{"formula": "orthorhombic tridymite (silicon(IV) oxide)", "sg": "C222_1", "case": "[100] axis strained uniaxially by -1.2%", "xc": "non-SCC DFTB (tight binding)", "volume per atom [Å^3/atom]": 14, "expt.": "unstrained SiO2 (C2221): volume = 15.08 Å³/atom (diffraction)"}